Calculated properties

## In2GaAs3 (I-4m2), neutral Ga vacancy, 30-atom cell
rev-vdW-DF2 results
theoretical E_LUMO − E_HOMO: 0.000 eV

## ScBiSb2Se3Te3 (Pm), sheet, 2 layers
vdW-DF-C09 results
remark: doubtful
EA: 5.34 eV

## Mg₄ZnO₅ (C2/m, monoclinic)
MACE-MPA-0 (machine-learned potential) results
volume per atom: 9.7 Å3/atom

## chromium(II) fluoride (P2₁/c, monoclinic)
SCAN results
max. atomic spin moment ms: 3.752 μ_B
experiment: ordered moment 3.6 μB (monoclinic distorted rutile, for Cr, neutron powder diffraction)

## (0 0 1)-oriented SrCaSi surface (Pnma, orthorhombic), 4.5 Å thin film
PBEsol results
remark: doubtful: the gap is so narrow that the bands may be crossed or inverted
theoretical minimum direct energy gap: 0.241 eV

## CdZnSSe (P3m1, trigonal), P replacing Se (next to 1 Cd and 3 Zn), substitution level 1/8
MACE-MPA-0+D3(BJ) (machine-learned potential) results
ΔE_sub: 1.35 eV

## orthorhombic antimony selenide (Pnma, orthorhombic)
r²SCAN+D3(BJ) results
unit-cell parameter a: 12.01 Å
b: 3.986 Å
lattice constant c: 11.53 Å
experiment: a = 11.68 Å (300 K, on the paper's own axes)

## B₂PN (P4̄m2, tetragonal)
PBE results
theoretical bandgap energy: 0.48 eV

## InSb₃SeTe₅ (Pm, monoclinic), two-dimensional (2D) nanosheet, 2-layer stack
SevenNet-0+D3(BJ) (machine-learned potential) results
cleavage energy: 0.42 J m⁻²

## HfSTe (P3m1, trigonal), two-dimensional (2D) nanosheet, 3-layer stack
LDA results
remark: doubtful
work function: 4.90 eV

## Sc3InN4 (R-3m), (11-20) surface, 4.8 Å film
PBE results
remark: doubtful: it includes the strain energy of another functional's geometry
surface energy per unit area: 2.50 J m⁻²

## Sb₄Se₃Te₃ (Cm, monoclinic), two-dimensional (2D) nanosheet, 2-layer stack
SevenNet-l3i5+D3(BJ) (machine-learned potential) results
cleavage energy: 0.43 J m⁻²

## Ta₄N₅ (I4/m, tetragonal)
r2SCAN results
theoretical bandgap energy: 0.00 eV

## VSnSe₄, two-dimensional (2D) nanosheet
PBE results
work function: 5.36 eV

## CdPt3 (Pm-3m), (111) surface, 6.9 Å film
PBEsol results
electronic DOS in a window of about ±0.2 eV centered on the Fermi energy: 1.051 states/eV per atom

## molybdenum sulfide selenide (C2/m, monoclinic), two-dimensional (2D) nanosheet, number of layers: 1
PBE+D3(BJ) results
ionization potential (IP): 5.52 eV

## strontium sulfide, slab model of the (001) surface, ca. 9 Å thick
optB88-vdW results
EA: 1.67 eV

## NaBiSSe (Pmn2₁, orthorhombic)
PBEsol results
remark: doubtful: it includes the strain energy of another functional's geometry
formation energy from the elements: -0.57 eV atom⁻¹

## Ti₁₂In₂GaSn (P6̄m2, hexagonal)
PET-MAD-S 1.6 (machine-learned potential) results
volume per atom: 17.5 Å3/atom

## cesium hexafluoroaluminate (Fm3̄m, cubic), H replacing F, substitution level 1/24
PBE results
unit-cell parameter a: 9.420 Å
average distance from the dopant site to its nearest neighbor: 1.740 Å
change in average atomic volume: -0.066 %

## tetragonal LiH₂N, neutral vacant Li site (4-fold site), 32-atom cell, chemical potentials of the pure elements
r2SCAN results
remark: doubtful: it includes the strain energy of another functional's geometry
energy of formation: 3.96 eV

## Zn5S2Se2Te (Imm2)
r2SCAN results
formation energy from the elements: -0.82 eV atom⁻¹

## NiSi2 (Fm-3m), neutral Si interstitial, 24-atom cell, Si-rich
LAK results
remark: doubtful: it includes the strain energy of another functional's geometry
energy of formation: 5.36 eV

## HfZrN2 (P-6m2), under -1.2% of biaxial strain in the (0001) plane
r2SCAN results
electronic DOS in a window of about ±0.4 eV centered on the Fermi energy: 0.243 states/eV per atom

## (101̄0)-oriented Hf₂CN surface (R3̄m, rhombohedral), 4.6 Å thin film
LDA results
work function: 4.49 eV

## MnP-type PtGe (Pnma), (001) surface, 6.1 Å film
PBEsol results
work function: 4.67 eV

## WReO₆ (Cmmm, orthorhombic), neutral vacant O site (site 6 of 6), 24-atom cell, chemical potentials of the pure elements
revTPSS results
remark: doubtful: it includes the strain energy of another functional's geometry
energy of formation: 3.86 eV

## Ta₃S₂O₂ (Pm, monoclinic)
PBEsol results
electronic DOS in a window of about ±0.4 eV centered on the Fermi energy: 0.341 states/eV per atom

## cubic perovskite SrNbO₃
r2SCAN results
Poisson's ratio (Voigt–Reuss–Hill average): 0.296
longitudinal acoustic velocity (polycrystalline average): 7.334 km s⁻¹
polycrystalline transverse sound velocity: 3.949 km s⁻¹
Debye temperature ΘD from the average sound velocity: 555.9 K

## (1 1 0)-oriented TiTaSi₄ surface (F222, orthorhombic), 4.1 Å thin film
LDA results
average nearest-neighbor distance ⟨dNN⟩: 2.490 Å
film thickness (nucleus to nucleus): 2.300 Å
shortest interatomic distance: 2.459 Å

## Mg2SnZn3S3Se3 (P31m), (10-10) surface, 6.0 Å film
PET-OMat-S+D3(BJ) (machine-learned potential) results
surface energy per unit area: 0.49 J m⁻²

## alpha′-Ag₃In, Cd replacing Ag, substitution level 1/24
r2SCAN results
average of the 12 shortest interatomic distances from the doping site: 2.992 Å
change in average atomic volume: 0.698 %